DFT results

When HfSc₅Zn₆ (space group Cmmm, no. 65) is calculated with HSE, the calculated bandgap energy is 0.00 eV.
When the (001) surface of Mg4VO5 (space group I4/m) (6.4 Å film) is calculated with N12-SX (remark: not the ground state), the calculated bandgap energy is 1.34 eV.
We ran PBEsol+DMFT on the (0001) Fe₂Ga₃ surface (space group P3̄m1, no. 164) (film thickness 4.9 Å) and found that its calculated bandgap energy is 0.00 eV.
We ran r²SCAN on a (10-11) film of Ag₃Ga₃Mg (~13 Å thick, indexed on the ordered crystal's axes, outermost Ag replaced by Zn) and found that its calculated bandgap energy is 0.00 eV.
When HfZr2Tl6Ga3 (space group Fmmm) is calculated with HSE, the calculated bandgap energy is 0.00 eV.
We ran r2SCAN0 on AlN₆Sc₄Y (space group P3m1, no. 156) and found that its calculated bandgap energy is 2.02 eV.
We ran PBEsol0 on Bi₃K₂Mg₄Rb₂Sb (space group I4mm, no. 107) and found that its calculated bandgap energy is 1.67 eV.
We ran HSE on the (100) surface of Fe5Rh (space group C2/m) (17.2 Å film) and found that its calculated bandgap energy is 0.00 eV.
We ran GGA-PBEsol on the (100) Ni₃V surface (space group Pmmn, no. 59) (film thickness 6.1 Å) and found that its calculated bandgap energy is 0.00 eV.
We ran HSE12 on the (101̄0) Mg₃N₂ surface (space group P6₃/mmc, no. 194) (film thickness 12.0 Å) and found that its calculated bandgap energy is 1.57 eV. Experiment gives bulk Mg3N2 (Ia-3) a band gap of 2.8 eV.
When the (112̄0) CdS surface (space group R3m, no. 160) (film thickness 6.2 Å) is calculated with r2SCAN+D3(BJ)-ATM, the calculated bandgap energy is 2.31 eV. As measured, bulk CdS (P63mc) has a band gap of 2.42 eV.
When the (100) surface of GdF3 (space group Pnma) (9.8 Å film) is calculated with HSEsol, the calculated bandgap energy is 7.56 eV. In experiments on GdF3 (Pnma), the band gap is 11.0 eV (film).